{"compound": "LiCo3O4", "space_group": "Cmmm", "system": "at 20 GPa", "method": "PBE", "volume per atom [Å³/atom]": 7.9}
{"compound": "rutile SnO2", "space_group": "P42/mnm", "system": "-1% uniaxial strain along [100]", "method": "MACE-MPA-0 (machine-learned potential)", "volume per atom [Å³/atom]": 12.5, "experiment": "unstrained SnO2 (P42/mnm): volume = 11.92 Å³/atom (diffraction)"}